{"compound": "LaPdPb2", "space_group": "Cmcm", "method": "r2SCAN meta-GGA", "formation energy [eV per atom]": -0.62}
{"compound": "BaIrRh2In4", "space_group": "R-3m, #166", "system": "+4.5% biaxial strain parallel to (11-20)", "method": "r2SCAN meta-GGA", "lattice constant c [Å]": 32.24, "density [g/cm³]": 8.592, "mean distance to the nearest neighbour [Å]": 2.847, "shortest distance from Ir to its first shell of neighbours [Å]": 2.770, "longest distance from Ir to its first shell of neighbours [Å]": 2.887, "strain normal to the (11-20) plane [%]": -2.764}
{"compound": "ordered Hf0.25Ti0.75Se2", "space_group": "C2/m, #12", "system": "+1.5% biaxial strain parallel to (001), zero out-of-plane strain", "method": "r2SCAN meta-GGA", "mean distance to the nearest neighbour [Å]": 2.535, "shortest distance from Se to its first shell of neighbours [Å]": 2.524, "longest distance from Se to its first shell of neighbours [Å]": 2.707}
{"compound": "PbSi5Ge6", "space_group": "P3m1, #156", "system": "pressure: 1.5 GPa", "method": "r2SCAN meta-GGA", "change in volume [%]": -1.942}
{"compound": "Ti5W", "space_group": "P6/mmm, #191", "method": "r2SCAN meta-GGA", "density of states within about 0.2 eV of the Fermi level [states/eV per atom]": 0.979}
{"compound": "C4H6N2S2Ge", "space_group": "Pmmn, #59", "method": "r²SCAN+D3(BJ)", "formation energy [eV per atom]": -0.08}
{"compound": "Y2Pt3Pd3", "space_group": "Pmmm, #47", "system": "+3% biaxial strain parallel to (001), zero out-of-plane strain", "method": "rMS-RPBEl", "density of states within about 0.2 eV of the Fermi level [states/eV per atom]": 0.785, "energy relative to the unstrained cell [meV/atom]": 30.03, "mean in-plane stress, positive in tension [GPa]": 8.600}
{"compound": "Sr2PtAg", "space_group": "R3m, #160", "method": "r2SCAN meta-GGA", "density of states within about 0.2 eV of the Fermi level [states/eV per atom]": 0.638}
{"compound": "ordered Hg0.75Zn0.25S0.5Te0.5", "space_group": "P3m1, #156", "method": "DFT (PBEsol)", "density [g/cm³]": 7.247, "mean distance to the nearest neighbour [Å]": 2.535, "lattice constant a [Å]": 4.298, "mean distance from the Hg site to its 4 nearest neighbours [Å]": 2.671}
{"compound": "WF4", "space_group": "I4/mmm", "method": "HISS+SOC", "remark": "doubtful", "calculated smallest direct gap [eV]": 2.824}
{"compound": "Ca2GaTaO6", "space_group": "I4/m, #87", "method": "SevenNet-l3i5 (machine-learned potential)", "lowest optical phonon at the zone centre (negative if imaginary) [cm⁻¹]": -132.4}
{"compound": "Sr2GeO2S2", "space_group": "C2/m, #12", "system": "with the lattice vectors of Sr2SnO2S2", "method": "HSE12s", "calculated smallest direct gap [eV]": 3.170}
{"compound": "beta-Ga2Se3", "space_group": "Cc", "method": "M05-2X", "calculated smallest direct gap [eV]": 4.691, "experimental value": "band gap = 1.98 eV (β, 300 K, electrical)"}
{"compound": "SrAg6As2", "space_group": "P4/mmm", "system": "at 3 GPa", "method": "OFR2", "volume [Å³ per atom]": 18.8}
{"compound": "SbNiF6", "space_group": "R-3, #148", "system": "pressure: 6 GPa", "method": "DFT (PBEsol)", "refractive index at 589 nm": 1.201, "extinction coefficient at 589 nm": 1.376, "extinction coefficient at 193 nm": 0.748}
{"compound": "carbonyl sulphide", "space_group": "R3m, #160", "method": "MACE-MPA-0+D3(BJ) (machine-learned potential)", "volume [Å³ per atom]": 23.2}
{"compound": "Zn4HgSeTe4", "space_group": "P1", "method": "r2SCAN meta-GGA", "mean electron effective mass [electron masses]": 0.09}
{"compound": "ordered Rb0.5K0.5Br0.5I0.5", "space_group": "P4/mmm, #123", "system": "-0.8% biaxial strain parallel to (110)", "method": "DFT-LDA", "calculated band gap [eV]": 3.78}
{"compound": "BaNb5O8", "space_group": "P4/m", "system": "-0.75% biaxial strain in the (001) plane", "method": "HSE06 hybrid DFT", "volume [Å³ per atom]": 12.6}
{"compound": "Na2TeF6", "space_group": "P-31m, #162", "system": "P-31m-type order, 33% pairs of dissimilar atoms", "method": "r2SCAN meta-GGA", "density [g/cm³]": 4.232, "mean distance to the nearest neighbour [Å]": 2.237, "lattice constant a [Å]": 6.138, "lattice constant c [Å]": 6.918}
{"compound": "Nb15Mo", "space_group": "Cmmm, #65", "method": "r2SCAN meta-GGA", "density of states within about 0.4 eV of the Fermi level [states/eV per atom]": 1.283}
{"compound": "ScPt6Cd", "space_group": "P4/mmm, #123", "method": "HSEsol", "bulk modulus [GPa]": 234}
{"compound": "PtCd7", "space_group": "Fm-3m, #225", "method": "TM", "calculated band gap [eV]": 0.00}
{"compound": "chalcopyrite AgGaSe2", "space_group": "I-42d", "system": "+2.25% shear strain between [110] and [001]", "method": "DFT (PBEsol)", "energy relative to the unstrained cell [meV/atom]": 0.898, "shear stress [GPa]": 0.518}
{"compound": "Li8Si", "space_group": "I4/mmm, #139", "method": "r2SCAN meta-GGA", "remark": "doubtful", "lattice constant a [Å]": 8.430, "lattice constant c [Å]": 4.383, "mean distance to the nearest neighbour [Å]": 2.598}
{"compound": "C8H8Br4", "space_group": "P21/c, #14", "method": "HSE06+D3", "calculated band gap [eV]": 4.58}
{"compound": "ordered Cd0.5Hg0.25Zn0.25S", "space_group": "Pm, #6", "system": "Pm-type order, 62% pairs of dissimilar atoms", "method": "r2SCAN meta-GGA", "volume [Å³ per atom]": 24.0}
{"compound": "hafnium(IV) chloride", "space_group": "P2/c, #13", "system": "+1% biaxial strain parallel to (001)", "method": "HSE06@PBE", "calculated smallest direct gap [eV]": 5.460}
{"compound": "LuCrO4", "space_group": "I41/amd, #141", "system": "FM state", "method": "DFT (PBEsol)", "volume [Å³ per atom]": 12.5, "experimental value": "LuCrO4 (I41/amd): volume = 12.71 Å³/atom (diffraction)"}
{"compound": "Ag2FeSnS4", "space_group": "Fmm2, #42", "system": "-1% biaxial strain parallel to (001)", "method": "r2SCAN meta-GGA", "net magnetic moment [μB per atom]": 0.00}
{"compound": "ordered Hf0.25Ti0.75O2", "space_group": "P422, #89", "method": "r²SCAN+SOC", "volume [Å³ per atom]": 9.9}
{"compound": "WAs", "space_group": "Pnma, #62", "system": "+2% biaxial strain parallel to (001)", "method": "HSE06 hybrid DFT", "calculated band gap [eV]": 0.00}